Computed values

When monoclinic InAl<sub>2</sub>As<sub>2</sub>Sb [No. 6] is calculated with SOGGA11, the formation energy is -0.31 eV per atom. We ran LDA on Ni2GeSi [Pmc21] and found that its formation energy is -0.48 eV per atom. When tetragonal NiAgCu<sub>2</sub> [No. 99] is calculated with vdW-DF2 (remark: doubtful: it relaxed to a cell whose proportions differ from the given one's by over 8%), the volume is 14.3 Å³ per atom. We ran r2SCAN on CoPSe [Pmn21] and found that its lowest optical phonon at the zone centre (negative if imaginary) is 160.3 cm⁻¹. When CaO [Pm-3m] is calculated with MACE-MPA-0+D3(BJ) (machine-learned potential), the energy relative to the rocksalt structure is 414.6 meV/atom. We ran r2SCAN on tetragonal Fe<sub>2</sub>CoPtNi<sub>2</sub> [No. 99] (-1.6% biaxial strain in the (110) plane) (remark: without LO-TO splitting) and found that its highest zone-center phonon is 288 cm⁻¹. When triclinic Ca<sub>4</sub>Cd [No. 2] is calculated with r2SCAN, the lattice constant a is 3.847 Å, the lattice constant b is 7.199 Å, the lattice constant c is 7.201 Å, the density is 2.443 g/cm³, the mean distance to the nearest neighbour is 3.304 Å and the mean distance from Ca to its 2 nearest neighbours is 3.306 Å. When rhombohedral SrCu<sub>2</sub>Sn [No. 166] is calculated with PBEsol, the phonon-limited resistivity at 300 K is 17.8 μΩ cm. When Co3N [P-6m2] is calculated with PET-OMat-S (machine-learned potential) (remark: without LO-TO splitting), the highest zone-center phonon is 489 cm⁻¹. When NaTaO2 [P63/mmc] is calculated with HSE06, the calculated smallest direct gap is 2.402 eV. When monoclinic LiVF<sub>6</sub> [No. 12] (+2.4% uniaxial strain along [001], other dimensions held) is calculated with r2SCAN (remark: without LO-TO splitting), the highest zone-center phonon is 687 cm⁻¹. We ran r2SCAN on rhombohedral HfWTi<sub>2</sub>C<sub>4</sub> [No. 160] and found that its density of states within about 0.2 eV of the Fermi level is 0.230 states/eV per atom. We ran r2SCAN on cubic Ti<sub>3</sub>GaB [No. 221] (remark: without LO-TO splitting) and found that its highest zone-center phonon is 723 cm⁻¹. When rhombohedral PbCdSe<sub>2</sub> [No. 166] (+2% uniaxial strain along [0001], other dimensions held) is calculated with r2SCANh, the calculated smallest direct gap is 1.569 eV. When tetragonal Na<sub>2</sub>InNbO<sub>4</sub> [No. 121] is calculated with HSE06 (remark: doubtful: it relaxed to a cell whose proportions differ from the given one's by over 8%), the lowest optical phonon at the zone centre (negative if imaginary) is -110.4 cm⁻¹. Measurements on CuInTe2 (I-42d) find a = 6.17 Å (chalcopyrite, 300 K) and a density of 6.1 g/cm³ (chalcopyrite). When CuInTe2 [I-42d] is calculated with HSE06, the lattice constant a is 6.250 Å, the lattice constant c is 12.53 Å, the density is 5.885 g/cm³, the mean distance to the nearest neighbour is 2.662 Å and the mean distance from Cu to its 4 nearest neighbours is 2.612 Å. When TaTiSi4 [Amm2] (on the lattice of ZrTiSi4) is calculated with PBEsol, the calculated band gap is 0.00 eV. When W3S8O [Cmmm] (at 6 GPa) is calculated with r2SCAN, the density of states within about 0.4 eV of the Fermi level is 0.472 states/eV per atom. We ran r2SCAN on In3Al4P7 [R3m] (+3.6% uniaxial strain along [1-100], other dimensions held) and found that its calculated smallest direct gap is 1.893 eV. In experiments on unstrained LiF (Fm-3m), the thermal conductivity is 0.103 W/(cm K) (single crystal, colour-centre laser crystal). When griceite (LiF) (-0.8% biaxial strain in the (110) plane) is calculated with PBEsol, the lowest optical phonon at the zone centre (negative if imaginary) is 318.9 cm⁻¹, the mean lattice thermal conductivity at 300 K is 15.63 W/(m K) and the mean lattice thermal conductivity at 300 K with a single isotope of each element is 15.75 W/(m K). We ran r2SCAN on orthorhombic CSi<sub>5</sub> [No. 44] and found that its formation energy is 0.12 eV per atom. When monoclinic InGa<sub>5</sub>Te<sub>3</sub>Se<sub>3</sub> [No. 8] is calculated with r2SCAN+D3(BJ), the lowest optical phonon at the zone centre (negative if imaginary) is 42.55 cm⁻¹. Measurements on MgTa2O6 (P42/mnm) find a bulk modulus of 205.8 GPa (powder, high-pressure synchrotron X-ray diffraction). When monoclinic MgTa<sub>2</sub>O<sub>6</sub> [No. 12] is calculated with SevenNet-0 (machine-learned potential), the bulk modulus is 108 GPa. When tetragonal BaCu<sub>2</sub>P<sub>2</sub> [No. 139] is calculated with MS1, the volume is 19.2 Å³ per atom.